{"compound": "HfSn2S6", "system": "Bi atom occupying a Sn lattice site (Bi_Sn) in a sheet, on 1 of 8 sublattice sites", "method": "r²SCAN", "calculated largest energy gap near the Fermi level [eV]": 0.802, "calculated E_gap (HOMO-LUMO) [eV]": 0.000}
{"compound": "CaY2Se4", "space_group": "P2/m", "method": "GW (G₀W₀@r²SCAN)", "calculated largest energy gap near the Fermi level [eV]": 2.485, "calculated E_gap (HOMO-LUMO) [eV]": 2.485}
{"compound": "ordered In0.4Al0.6Sb", "space_group": "I-4m2", "system": "neutral In vacancy (V_In), supercell of 30 atoms", "method": "GGA-PBEsol", "calculated largest energy gap near the Fermi level [eV]": 0.518, "calculated E_gap (HOMO-LUMO) [eV]": 0.000}
{"compound": "Ba2LaTaO6", "space_group": "R-3", "system": "Na substituting for Ta, 1 in 4", "method": "GGA-PBEsol", "calculated largest energy gap near the Fermi level [eV]": 2.997, "calculated E_gap (HOMO-LUMO) [eV]": 0.000}
{"compound": "magnesium metagermanate ilmenite", "system": "Pt atom occupying a Mg lattice site (Pt_Mg), on 1 of 8 sublattice sites", "method": "DD-RSH-CAM", "calculated largest energy gap near the Fermi level [eV]": 5.018, "calculated E_gap (HOMO-LUMO) [eV]": 5.018, "total magnetization of the cell [Bohr magnetons]": 2, "maximum atom-resolved spin moment [Bohr magnetons]": 1.487, "experiment": "undoped MgGeO3 (Pbca): optical gap = 5.68 eV (polycrystal, 295 K, diffuse reflectance)"}
{"compound": "ordered ZnS0.5Se0.5", "space_group": "Pm", "system": "neutral S antisite on the Se site (S_Se) (site 3 of 3), supercell of 24 atoms", "method": "HSE", "calculated largest energy gap near the Fermi level [eV]": 2.785, "calculated E_gap (HOMO-LUMO) [eV]": 2.785}
{"compound": "orthorhombic barium titanate", "system": "Cd atom occupying a Ti lattice site (Cd_Ti), 8.33% Cd doping", "method": "r²SCAN", "calculated largest energy gap near the Fermi level [eV]": 2.793, "calculated E_gap (HOMO-LUMO) [eV]": 0.000, "experiment": "undoped BaTiO3 (perovskite, P4mm): band gap = 3.3 eV (approximate)"}
{"compound": "breyite (calcium metasilicate)", "method": "M05-2X", "calculated largest energy gap near the Fermi level [eV]": 9.709, "calculated E_gap (HOMO-LUMO) [eV]": 9.709}
{"compound": "orthorhombic Ga2Se3", "space_group": "Imm2", "method": "HSE", "calculated largest energy gap near the Fermi level [eV]": 1.651, "calculated E_gap (HOMO-LUMO) [eV]": 1.651, "experiment": "Ga2Se3 (phase not stated): band gap = 1.9 eV"}
{"compound": "Cu2HgSnS4", "space_group": "I-42m", "system": "Ge substituting for Sn, 1 in 4", "method": "PBEsol0", "calculated largest energy gap near the Fermi level [eV]": 1.321, "calculated E_gap (HOMO-LUMO) [eV]": 1.321, "experiment": "undoped Cu2HgSnS4 (I-42m): band gap = 0.9 eV (powder, diffuse reflectance)"}
{"compound": "CuInHf2O6", "space_group": "R3", "method": "RS-DDH", "calculated largest energy gap near the Fermi level [eV]": 3.357, "calculated E_gap (HOMO-LUMO) [eV]": 3.357}
{"compound": "Ni2VPO7", "space_group": "Cm", "system": "neutral O vacancy (Vac_O) (site 3 of 5), supercell of 33 atoms", "method": "DSH", "calculated largest energy gap near the Fermi level [eV]": 2.824, "calculated E_gap (HOMO-LUMO) [eV]": 2.824, "total magnetization of the cell [Bohr magnetons]": 12, "maximum atom-resolved spin moment [Bohr magnetons]": 1.848}